Calculations on vacancy-ordered double perovskite cesium hexachlorostannate(IV) (-1% biaxial strain in the (110) plane) with PBE yield a calculated smallest direct gap of 2.628 eV. When unstrained Cs2SnCl6 (Fm-3m) is measured, the optical gap is 4.66 eV (diffuse reflectance).

With PBE0@PBE, we obtain for a two-dimensional structure of InCl$_{3}$ (indium trichloride) a calculated smallest direct gap of 6.189 eV.